DFT results

Ga3AlAs4 (space group Pm), +2% (001) biaxial strain by HSE06@PBE → calculated band gap 1.18 eV; vs measured: Ga0.75Al0.25As (alloy, F-43m): band gap = 1.81 eV (film, 300 K, direct, reflectivity)
SnS (space group Pnma), under uniaxial strain of +1% in the [001] direction by GW (G₀W₀@PBE) (remark: doubtful: the k-points may have missed a band edge, or a crossing of bands) → calculated band gap 0.84 eV; vs measured: unstrained SnS (orthorhombic, Pnma): band gap = 1.09 eV (300 K, direct)
HfZrN2F2 (space group P-4m2) by GGA-PBEsol → calculated band gap 3.39 eV
HfTi6N7 (space group I4/mmm) by GGA-PBEsol → calculated band gap 0.00 eV
SrLaScO4 (space group I4mm) by HSE → calculated band gap 4.89 eV
InGaAsP (space group Pmm2) by HSE → calculated band gap 1.16 eV
BiAlO3 (space group R3m) by r²SCAN → calculated band gap 3.13 eV
HfZrO4 (space group P-4m2), +4.5% biaxial (001) strain at constant perpendicular cell length by HSE06@PBE → calculated band gap 5.52 eV
SiGe5P8 (space group Pm), at p = 4 GPa by r²SCAN → calculated band gap 0.00 eV
anatase-type SnO2 by HSE06@PBE → calculated band gap 3.25 eV; vs measured: SnO2 (rutile, P42/mnm): band gap = 3.8 eV (powder, UV-vis-NIR diffuse reflectance)
WReO6, ultrathin sheet, +0.5% in-plane biaxial strain by GGA-PBEsol → calculated band gap 0.00 eV
TaNbC2 (space group R-3m), +2.4% (0001) biaxial strain by LDA → calculated band gap 0.00 eV
MoFeCu2 (space group Pmmm) by WC → calculated band gap 0.00 eV
Ni2PdIn3 (space group Cmmm), +2% biaxial strain in the (001) plane by r²SCAN → calculated band gap 0.00 eV
W3VO8 (space group C2/m) by SCAN → calculated band gap 0.00 eV
LaCrGe3 (space group P63/mmc), -1% (0001) biaxial strain by revPBE → calculated band gap 0.00 eV; vs measured: unstrained LaCrGe3 (hexagonal, P63/mmc): band gap = 0 eV (metallic, no gap)
MgSiO3 (space group Pbcn), -4.5% (010) biaxial strain by LDA → calculated band gap 4.85 eV; vs measured: unstrained MgSiO3 (enstatite, Pbca): band gap = 8.8 eV (300 K, normal-incidence specular reflectance)
orthorhombic NiGe, -3.6% biaxial (001) strain at constant perpendicular cell length by GGA-PBE → calculated band gap 0.00 eV
Ba3SrTi2O8 (space group Amm2), with the lattice vectors of Ba3SrZr2O8 by GGA-PBE → calculated band gap 1.76 eV
ZnAl2O4 spinel, under uniaxial strain of -2.4% in the [001] direction by HSE → calculated band gap 5.73 eV
Cd2SbBr (space group R-3m) by GGA-PBEsol → calculated band gap 0.00 eV
AgCdO2 (space group R-3m) by LAK → calculated band gap 0.00 eV
MnFeCo3Ni3 (space group P-4m2), -1% (001) biaxial strain by r²SCAN → calculated band gap 0.00 eV
Pb2HfTiO6 (space group P4mm) by GW (G₀W₀@PBE) → calculated band gap 2.84 eV
WSiC2 (space group P3m1), -0.75% biaxial strain in the (0001) plane by GGA-PBEsol → calculated band gap 0.00 eV
HfSi7C8 (space group P3m1) by GFN1-xTB (tight binding) → calculated band gap 1.19 eV
CaPbZr2S6 (space group Pmm2) by r²SCAN (remark: doubtful: it relaxed to a cell whose proportions differ from the given one's by over 8%) → calculated band gap 1.54 eV
WSSe (space group P-6m2), +4.5% biaxial (0001) strain at constant perpendicular cell length by GFN1-xTB (tight binding) → calculated band gap 0.52 eV; vs measured: WSSe (P3m1): optical gap = 1.84 eV (film, 1 layer, photoluminescence band centre)
Cs2AgSbCl6 double perovskite (space group Fm-3m) by GGA-PBEsol → calculated band gap 1.12 eV
paraelectric SbSI (space group Pnma), -1.2% uniaxial strain along [010] by r²SCAN+rVV10 → calculated band gap 1.87 eV; vs measured: unstrained SbSI (Pnma): band gap = 1.9 eV (powder, room-temperature diffuse reflectance)
Ti2SiGeO8 (space group Imm2), -3% biaxial strain in the (001) plane by HSE → calculated band gap 3.27 eV
InAlPAs (space group R3m) by GGA-PBE → calculated band gap 0.63 eV